Simulation summary

r2SCAN gives rhombohedral RbLi2PBr6 (space group #148) (remark: without LO-TO splitting) a highest Γ-point phonon frequency of 340 1/cm.
PET-OMat-S (machine-learned potential) gives rhombohedral Ba2AuN (space group #166) a single-crystal elastic constant C44 of 19.32 GPa, a ν_VRH of 0.301, a longitudinal sound velocity v_l (polycrystalline) of 2.822 km s⁻¹, an isotropic aggregate V_S of 1.505 km s⁻¹ and a θ_D from the mean sound velocity of 161.9 K.
LDA predicts that cubic K2MgZnF6 (space group #225) has a Hill shear modulus of 46.02 GPa, an E_Hill of 118.2 GPa, a highest Gamma-point phonon wavenumber of the calculated cell of 551.9 1/cm, a ν_VRH of 0.284, a longitudinal sound velocity v_l (polycrystalline) of 6.306 km s⁻¹ and an isotropic aggregate V_S of 3.463 km s⁻¹.
HSE06 gives tetragonal W5GeSi4 (space group #123) (remark: doubtful: it includes the strain energy of another functional's geometry) an enthalpy of formation of 0.3 eV atom⁻¹.
HSE06 gives PtSeTe (space group P3m1) a DOS within ~0.2 eV of E_F of 0.248 states/eV per atom and a Fermi velocity averaged over the Fermi surface of 4.950 10⁵ m/s.
r2SCAN predicts that BeHg2ZnTe4 (space group R3m) (-1.2% biaxial strain in the (10-10) plane) has a mean atomic volume of 30 Å³ per atom.
HSE06 predicts that orthorhombic TiNbWAl9 (space group #42) has a DOS within ~0.4 eV of E_F of 0.152 states/eV per atom.
PBEsol gives trigonal RuNiCu (space group #156) a mean atomic volume of 12 Å³ per atom.
r2SCAN predicts that Sr3Ga2SnSi (space group Imm2) (remark: without LO-TO splitting) has a highest Γ-point phonon frequency of 267 1/cm.
PET-OMAD-S (machine-learned potential) predicts that tetragonal WCu2Al (space group #123) (remark: doubtful: it relaxed to a cell whose proportions differ from the given one's by over 8%) has a B_0 of 165 GPa.
r2SCAN+D3(BJ) gives monoclinic C6Br4O6Ru2 (space group #12) (under an applied pressure of 0.5 GPa) (remark: without LO-TO splitting) a highest Γ-point phonon frequency of 2179 1/cm.
PET-OMat-S (machine-learned potential) predicts that tetragonal Ir5CuAl4 (space group #123) (remark: without LO-TO splitting) has a highest Γ-point phonon frequency of 424 1/cm.
HSE06 gives γ′-Ni3Al ((110) in-plane biaxial strain of +1.2%) a DOS within ~0.2 eV of E_F of 0.225 states/eV per atom, a spin polarization near E_F of 20.46 %, a largest single-site spin moment (m_max) of 0.535 μB, an E(ε) − E(0) of 3.584 meV/atom and a mean in-plane normal stress in the tension-positive convention of 4.261 GPa. Experiment gives unstrained Ni3Al (cubic Cu3Au type (L1_2), Pm-3m) an ordered moment of 0.075 μB (for Ni, magnetisation).
r2SCAN predicts that monoclinic Mn2Fe (space group #15) has a mean atomic volume of 10 Å³ per atom.
HSE06 gives TiO2-B (uniaxially strained by -0.5% along [010]) a theoretical VBM–CBM gap of 4.4 eV. When TiO2 (TiO2 (B), C2/m) is measured, the band gap is 3.0 eV (n-type).
r2SCAN gives orthorhombic TlInS (space group #63) ((001) in-plane biaxial strain of -2.4%) a frequency of the lowest Γ-point optical mode (negative values denote imaginary frequencies) of 31.51 1/cm.